First-principles data

TaCo4Al5 (P4/mmm) was studied in DFT (r2SCAN), where its volume equals 12.3 Å³/atom.

SrIn$_{6}$Zn$_{4}$ (P$\bar{6}$m2) was studied in r²SCAN+rVV10+SOC, where its volume equals 22.4 Å³/atom.

Within vdW-DF2, MnNi$_{15}$ (Pm$\bar{3}$m) is found to have a volume of 12.0 Å³/atom.

Mg3LiAg2 (P4/mmm) was studied in DFT (r2SCAN), where its volume equals 18.4 Å³/atom.

A15 Nb$_{3}$Si was studied in DFT (LDA), where its volume equals 15.9 Å³/atom. In experiments on Nb3Si (Pm-3m), the volume is 18.79 Å³/atom (diffraction).

C6H4F4Br2As2 (P-1) was studied in HSE06+D3, where its volume equals 16.9 Å³/atom.

W2Co3PtNi2 (Pmm2) (+1.5% uniaxial strain along [001]) was studied in N12, where its volume equals 12.1 Å³/atom.

Within PET-OMat-S+D3(BJ) (machine-learned potential), CdAuF$_{5}$ (P$\bar{1}$) (-0.75% (001) biaxial strain) is found to have a volume of 16.4 Å³/atom.

Within DFT-PBEsol, ordered CaIn$_{0.8}$Al$_{0.2}$ (P4/mmm) is found to have a volume of 26.8 Å³/atom.

Within hybrid DFT (HSE06), ordered Al$_{0.75}$Ga$_{0.25}$O (C2) (-2% (001) biaxial strain) is found to have a volume of 12.3 Å³/atom.

Within DFT-PBEsol, MoRu$_{12}$ (Im$\bar{3}$) (+0.75% (001) biaxial strain) is found to have a volume of 14.1 Å³/atom.

Within DFT-PBEsol, TiNb$_{5}$C$_{3}$ (R3) is found to have a volume of 13.6 Å³/atom.

Be$_{3}$Hg$_{3}$SeTe$_{5}$ (P3m1) (under uniaxial strain of +1% in the [0001] direction) was studied in MS-B86bl, where its volume equals 28.0 Å³/atom.

Cd$_{5}$ZnS$_{3}$Se$_{3}$ (P3m1) (-2.25% (10$\bar{1}$0) biaxial strain) was studied in DFT (r2SCAN), where its volume equals 25.6 Å³/atom.

Fe3CoNi8 (Cmmm) was studied in PET-OMat-S (machine-learned potential), where its volume equals 11.0 Å³/atom.

Pb$_{2}$ZnS$_{2}$Se (Cmc2$_{1}$) was studied in DFT (r2SCAN), where its volume equals 28.9 Å³/atom.

Within r²SCAN+D3(BJ), 1T-tantalum(IV) sulfide (under uniaxial strain of -2% in the [11$\bar{2}$0] direction) is found to have a volume of 19.1 Å³/atom. In experiments on unstrained TaS2 (Fmm2), the volume is 35.06 Å³/atom (diffraction).

Within DFT-PBEsol, MoFe$_{8}$ (I4/mmm) is found to have a volume of 10.7 Å³/atom.

Within PET-MAD-S 1.6 (machine-learned potential), Ir2AgCu3Al2 (R3m) (-2% biaxial strain in the (0001) plane) is found to have a volume of 12.9 Å³/atom.

CuGa$_{2}$Te$_{4}$ (I$\bar{4}$2m) (I$\bar{4}$2m before relaxation) was studied in PET-OMAD-S (machine-learned potential), where its volume equals 28.1 Å³/atom.

In2PAs (Pm) (+2.4% biaxial strain in the (001) plane) was studied in PET-MAD-S 1.6 (machine-learned potential), where its volume equals 27.9 Å³/atom.

Cd$_{2}$SnSe$_{3}$S (Cm) (Cm site ordering, fraction of unlike pairs = 67%) was studied in hybrid DFT (HSE06), where its volume equals 29.6 Å³/atom.

Within hybrid DFT (HSE06), Au$_{2}$AgSn (R3m) is found to have a volume of 21.4 Å³/atom.

BaAl$_{2}$ZrO$_{6}$ (R32) was studied in SevenNet-l3i5+D3(BJ) (machine-learned potential), where its volume equals 10.9 Å³/atom.

NbRu$_{5}$CoAl$_{5}$ (I$\bar{4}$m2) was studied in DFT (r2SCAN), where its volume equals 13.4 Å³/atom.

Within rev-vdW-DF2, indium(II) sulfide (P6$_{3}$/mmc) is found to have a volume of 26.8 Å³/atom. Experimentally, InS (Pnnm) has a volume of 23.29 Å³/atom (diffraction).

Within MACE-MPA-0 (machine-learned potential), Sr$_{4}$CrFeO$_{6}$ (C2/m) (under uniaxial strain of +0.8% in the [001] direction) is found to have a volume of 15.7 Å³/atom.

ZrV$_{2}$C$_{2}$ (R$\bar{3}$m) was studied in DFT (r2SCAN), where its volume equals 11.8 Å³/atom.

Ti3IrPd2Ge2Si (Amm2) was studied in DFT (LDA), where its volume equals 14.5 Å³/atom.

Within DFT-PBEsol, AgS (C2/c) is found to have a volume of 19.1 Å³/atom.

Ba$_{2}$Y$_{2}$O$_{5}$ (P4/mmm) was studied in TM, where its volume equals 17.9 Å³/atom.

dinickel germanide (P6$_{3}$/mmc) (under uniaxial strain of -1.6% in the [11$\bar{2}$0] direction) was studied in DFT-PBEsol, where its volume equals 11.4 Å³/atom.